DFT results

- AlAg₄Ca in Cmmm: phonons alone in r2SCAN, at 300 K electron mean free path λ at 300 K (r2SCAN, with any SOC correction) 12.1 nm, phonon-limited electrical resistivity at 300 K (r2SCAN, including any spin-orbit correction) 9.84 μΩ cm
- CrTi2O5 in P-1: Boltzmann equation in r2SCAN+U relative contribution of phonon coherences to the lattice thermal conductivity at 300 K (BTE, r2SCAN+U) 3.63 %, mean phonon Γ/ω (r2SCAN+U, 300 K) 1.1 %
- InCdPSe in R3m: HSE06 hybrid DFT computed Eg 1.3 eV
- TlPd₆Mn in I4mm: r2SCAN meta-GGA bulk modulus K 155 GPa
- chalcopyrite zinc tin phosphide in I4̄2d: HSE06 hybrid DFT a-axis lattice thermal conductivity at 300 K (BTE, HSE06) 36.91 W/mK, lattice thermal conductivity along the b axis at 300 K from the Boltzmann transport equation with HSE06 36.91 W/mK, lattice thermal conductivity along the c axis at 300 K (BTE, HSE06) 38.86 W/mK, κ-weighted median phonon MFP (HSE06, BTE, 300 K) 434.4 nm, directionally averaged lattice thermal conductivity κL of the isotopically pure crystal at 300 K from the HSE06 phonon BTE 42.31 W/mK, fraction of the scattering of heat-carrying phonons arising from four-phonon (4ph) processes in an HSE06 Boltzmann transport calculation at 300 K 13.2 %; vs lab value: thermal conductivity = 4.2 W/(m K) (polycrystal, 300 K, flash thermal diffusivity)
- Al₄Dy₃ in Immm: r2SCAN meta-GGA hyperbolic window width ΔE 0.00 eV, chroma √(a*² + b*²) 3, CIELAB lightness 75.2, a* value 1, b* (yellowness/blueness) 2, lowest of the three principal plasma energies 2.68 eV
- Zn₆Sr₂Si₃ in P6̄2m: r2SCAN meta-GGA atomic volume 19 Å³ per atom
- full-Heusler SnHfNi₂: DFT (PBEsol) formation energy per atom -0.5 eV per atom
- delafossite cuprous ferrite in R3̄m, temperature: 300, mass of: Cu, mass: 12.0: Boltzmann equation in r2SCAN+U, with Cu's mass set to 12 mean fractional linewidth ⟨Γ/ω⟩ at T = 300 K from the phonon BTE (r2SCAN+U, one element assigned a different mass) 1.70 %, interband tunnelling share of the lattice thermal conductivity at 300 K (Boltzmann equation, r²SCAN+U, modified mass for one element) 1.00 %, ratio of four-phonon to total scattering for heat-transporting modes at T = 300 K in an r2SCAN+U BTE calculation with the mass of one atomic species altered 11.0 %, mean free path Λ50 at which the normalised cumulative κ_lat reaches 0.5 (r²SCAN+U BTE, one element's mass modified, T = 300 K) 93.1 nm
- Sc₂SiTe in I4₁/amd, temperature: 300: Boltzmann equation in r2SCAN mean relative phonon linewidth at 300 K (r2SCAN) 1.2 %
- HfRuGe in P-62m: r2SCAN meta-GGA shear modulus 102 GPa, E-modulus 261 GPa
- Sn₂Ga₃Ca₃O₁₂ in Ia3̄d: r2SCAN meta-GGA mass density 5.05 g/cm3, decomposition energy (negative if stable) 16 meV per atom, cohesive energy 5.13 eV per atom, density of states at the Fermi level 0.55 per eV per atom
- K2NiF4-type RuBa₂O₄ in I4/mmm: r2SCAN meta-GGA width of the transparency window above the lowest plasmon 0.00 eV, chroma √(a*² + b*²) 16, CIELAB lightness 45, a* value -7, b* (yellowness/blueness) -14, lowest of the three principal plasma energies 0.30 eV
- copper indium selenophosphate in R3̄: HSE06, on the structure from r2SCAN+rVV10, of the electrons alone, at long wavelengths optical birefringence from the HSE06 hybrid functional 0.648, index of refraction calculated with HSE06 2.742
- TiMgN₂ in R3̄m: r2SCAN meta-GGA atomic volume 10 Å³ per atom
- Ba₂GeAs₂ in P2₁/c: r2SCAN meta-GGA r2SCAN Boltzmann-transport lattice thermal conductivity κl along the best-conducting direction at 300 K 1.62 W/mK, lattice thermal conductivity enhancement on isotopic purification at 300 K (r2SCAN) 0.4 %
- MgCdTeSe in R3m: r2SCAN meta-GGA ε_elec from r2SCAN 5.75
- Cd2TeSe in P-4m2: r2SCAN+rVV10 r2SCAN Boltzmann-transport lattice thermal conductivity κl along the best-conducting direction at 300 K 3.57 W/mK
- Rh₆VMg₅ in Cmmm: r2SCAN meta-GGA mass density 7.56 g/cm3, decomposition energy (negative if stable) -19 meV per atom, cohesive energy 4.36 eV per atom, density of states at the Fermi level 0.47 per eV per atom
- tetragonal bismuth oxide bromide in P4/nmm: r2SCAN+rVV10 r2SCAN Boltzmann-transport lattice thermal conductivity κl along the best-conducting direction at 300 K 4.90 W/mK
- MgLi₂F₄ in Pbam: r2SCAN+rVV10 r2SCAN Boltzmann-transport lattice thermal conductivity κl along the best-conducting direction at 300 K 4.03 W/mK
- Y3HfN4 in Pm-3m: G0W0@r2SCAN G0W0 electron lifetime at 2 eV 5.0 fs, inelastic mean free path of electrons at 2 eV from one-shot GW 3.6 nm, inelastic mean free path of electrons at 5 eV from one-shot GW 1.2 nm
- TaSbO₅ in C2/c: BSE on r2SCAN X-ray linear dichroism (XLD) at the oxygen K edge 2.31 Mb, E_CBM − E_peak for the first O K-edge XANES peak (BSE) 0.2 eV
- AlCdSbSe in R3m: r2SCAN meta-GGA a-axis lattice thermal conductivity at 300 K (r2SCAN, phonon BTE) 9.24 W/mK, κph(300 K) parallel to b from the Peierls–Boltzmann equation at the r²SCAN level 9.24 W/mK, κL along c at 300 K (r2SCAN-BTE) 7.64 W/mK, phonon MFP at 50% of cumulative κL at 300 K from the Boltzmann transport equation with r2SCAN 75.7 nm, κL (avg., isotopically pure, 300 K, r2SCAN-BTE) 8.89 W/mK, four-phonon scattering fraction for heat-carrying modes at 300 K from the Boltzmann transport equation with r2SCAN 18.0 %